First-principles data

1. In2Ti2O7 in C2/m: Boltzmann equation in r²SCAN proportion of κL due to wave-like phonon tunnelling at 300 K (Boltzmann equation, r2SCAN) 6.46 %, lattice thermal conductivity anisotropy κ_max/κ_min at 300 K (r2SCAN) 1.11, lattice thermal conductivity along the least conductive direction at 300 K (r2SCAN) 5.87 W/(m·K), r2SCAN average phonon linewidth-to-frequency ratio at 300 K 3.2 %, orientation-averaged phonon thermal conductivity at 300 K from r²SCAN Boltzmann transport calculations 6.17 W/(m·K)
2. chalcopyrite-type ZnSnP₂: Boltzmann equation in r²SCAN proportion of κL due to wave-like phonon tunnelling at 300 K (Boltzmann equation, r2SCAN) 0.45 %, anisotropy factor κ_lat(max)/κ_lat(min) at T = 300 K from the BTE with the r2SCAN meta-GGA 1.03, lattice contribution to the thermal conductivity along the least conducting axis at 300 K, calculated by solving the BTE with the r²SCAN functional 38.09 W/(m·K), average frequency-normalised phonon linewidth at 300 K (Boltzmann transport, r2SCAN) 0.36 %, orientation-averaged phonon thermal conductivity at 300 K from r²SCAN Boltzmann transport calculations 38.44 W/(m·K) [experiment: thermal conductivity 4.2 W/(m K) (polycrystal, 300 K, flash thermal diffusivity)]
3. TlYTe₂ in R3̄m: Boltzmann equation in r²SCAN+rVV10 proportion of κL due to wave-like phonon tunnelling at 300 K (Boltzmann equation, r2SCAN) 5.65 %, anisotropy factor κ_lat(max)/κ_lat(min) at T = 300 K from the BTE with the r2SCAN meta-GGA 1.12, lattice contribution to the thermal conductivity along the least conducting axis at 300 K, calculated by solving the BTE with the r²SCAN functional 1.26 W/(m·K), average frequency-normalised phonon linewidth at 300 K (Boltzmann transport, r2SCAN) 2.90 %, orientation-averaged phonon thermal conductivity at 300 K from r²SCAN Boltzmann transport calculations 1.36 W/(m·K)
4. Ce3Pt3Sb4 in I-43d: Boltzmann equation in r²SCAN proportion of κL due to wave-like phonon tunnelling at 300 K (Boltzmann equation, r2SCAN) 6.72 %, anisotropy factor κ_lat(max)/κ_lat(min) at T = 300 K from the BTE with the r2SCAN meta-GGA 1.00, lattice contribution to the thermal conductivity along the least conducting axis at 300 K, calculated by solving the BTE with the r²SCAN functional 2.23 W/(m·K), average frequency-normalised phonon linewidth at 300 K (Boltzmann transport, r2SCAN) 1.22 %, average lattice thermal conductivity at 300 K (r2SCAN) 2.23 W/(m·K)